Compound & Space group & System & observed & Functional & Remark & Result \\
\hline
Zr$_{3}$WMo$_{2}$N$_{6}$ & P3m1, No. 156 & - & - & DFT-PBE & - & density of states within about 0.4 eV of the Fermi energy 0.451 states/eV per atom \\
IrRh$_{2}$Al$_{3}$ & C2/m, No. 12 & -3.6% biaxial strain in the (001) plane & - & DFT-PBEsol & doubtful: the average over energy may be far from the value at the Fermi level itself, and can even change the other way & density of states within about 0.4 eV of the Fermi energy 0.271 states/eV per atom \\
Ta6ZrC7 & Immm & - & - & DFT-PBEsol & - & density of states within about 0.4 eV of the Fermi energy 0.304 states/eV per atom \\
CdMnO$_{2}$ & Pmmm, No. 47 & - & - & DFT-PBE & - & density of states within about 0.4 eV of the Fermi energy 0.060 states/eV per atom; largest on-site spin moment 4.209 μ_B \\
ordered Si$_{3.5}$Ge$_{0.5}$C$_{3}$ & R3m, No. 160 & at 1 GPa & - & r2SCAN+rVV10 & doubtful & density of states within about 0.4 eV of the Fermi energy 0.114 states/eV per atom \\
GaB$_{5}$P$_{3}$As$_{3}$ & P3m1, No. 156 & +0.5% uniaxial strain along [0001] & - & AM05 & - & density of states within about 0.4 eV of the Fermi energy 0.149 states/eV per atom \\
ordered CrW$_{0.5}$Mo$_{0.5}$N$_{2}$ & P3m1, No. 156 & - & - & PW91 & doubtful & density of states within about 0.4 eV of the Fermi energy 0.582 states/eV per atom \\
Bi2Sr2MgCu2O8 & I4/mmm & - & - & PBE+D3(BJ) & doubtful & density of states within about 0.4 eV of the Fermi energy 0.165 states/eV per atom \\
Ni$_{2}$ZnGa & Pmm2, No. 25 & +1.5% uniaxial strain along [001], other dimensions held & - & DFT-PBE & - & density of states within about 0.4 eV of the Fermi energy 0.523 states/eV per atom; E$_{strain}$ 1.082 meV per atom; σ (uniaxial, tension positive) 2.311 GPa \\
YMn6Sn6 & No. 191 & - & ordered moment 2.26 μB (single crystal, for Mn, 3 K, saturation magnetization per Mn) & DFT-PBE & - & density of states within about 0.4 eV of the Fermi energy 0.588 states/eV per atom; spin polarization around the Fermi energy -17.28 %; largest on-site spin moment 2.353 μ_B \\
Ta$_{2}$WPtSe$_{8}$ & P3m1, No. 156 & - & - & DFT (r2SCAN) & - & density of states within about 0.4 eV of the Fermi energy 0.491 states/eV per atom \\
ZrTiCu2 & Cm & +1% uniaxial strain along [001], other dimensions held & - & DFT (LDA) & - & density of states within about 0.4 eV of the Fermi energy 1.100 states/eV per atom; largest on-site spin moment 0.001 μ_B \\
MgCo$_{6}$Ge$_{6}$ & P6/mmm, No. 191 & - & - & DFT (r2SCAN) & - & density of states within about 0.4 eV of the Fermi energy 0.442 states/eV per atom \\
IrPt$_{7}$Si$_{8}$ & Pm, No. 6 & - & - & DFT (r2SCAN) & - & density of states within about 0.4 eV of the Fermi energy 0.221 states/eV per atom \\
CoP3 & Im-3 & -0.75% biaxial strain in the (111) plane & - & DFT-PBE & doubtful & density of states within about 0.4 eV of the Fermi energy 0.050 states/eV per atom \\
In$_{4}$Ga$_{2}$N$_{3}$As$_{3}$ & Cm, No. 8 & - & - & DFT (LDA) & - & density of states within about 0.4 eV of the Fermi energy 0.127 states/eV per atom \\
B$_{2}$NAs & Pm, No. 6 & - & - & DFT (r2SCAN) & - & density of states within about 0.4 eV of the Fermi energy 0.113 states/eV per atom \\
HfZr$_{2}$N$_{3}$ & C2/m, No. 12 & - & - & DFT-PBE & - & density of states within about 0.4 eV of the Fermi energy 0.294 states/eV per atom \\
ordered Hf$_{0.25}$Ti$_{0.75}$Si & Pmn2$_{1}$, No. 31 & Pmn21 order with 40% unlike pairs & - & DFT-PBE & - & density of states within about 0.4 eV of the Fermi energy 0.400 states/eV per atom; relative energy taking the P21/m atomic ordering with 30% unlike-species pairs as zero -0.716 meV per atom \\
NaGe$_{5}$ & P$\bar{4}$2$_{1}$m, No. 113 & +2% uniaxial strain along [110], other dimensions held & - & DFT-PBEsol & - & density of states within about 0.4 eV of the Fermi energy 0.209 states/eV per atom; σ (uniaxial, tension positive) 2.553 GPa \\
TaTi$_{2}$C$_{2}$Si & P$\bar{6}$m2, No. 187 & -0.8% uniaxial strain along [11-20] & - & DFT (LDA) & - & density of states within about 0.4 eV of the Fermi energy 0.356 states/eV per atom; E$_{strain}$ 0.750 meV per atom; σ (uniaxial, tension positive) -2.147 GPa \\
hP12-WB2 & P63/mmc & - & - & r2SCAN+rVV10 & - & density of states within about 0.4 eV of the Fermi energy 0.256 states/eV per atom; G$_{VRH}$ 237.4 GPa; modulus of elasticity (Hill average) 577.9 GPa; elastic tensor component C$_{11}$ 621.9 GPa; elastic tensor component C$_{12}$ 155.1 GPa; elastic tensor component C$_{13}$ 202.8 GPa \\
ordered W$_{0.5}$Mo$_{0.5}$N & P3m1, No. 156 & - & - & DFT (r2SCAN) & - & density of states within about 0.4 eV of the Fermi energy 0.665 states/eV per atom \\
GeGa$_{2}$Sb$_{2}$Te$_{7}$ & P$\bar{3}$m1, No. 164 & - & - & MS2 & doubtful & density of states within about 0.4 eV of the Fermi energy 0.277 states/eV per atom \\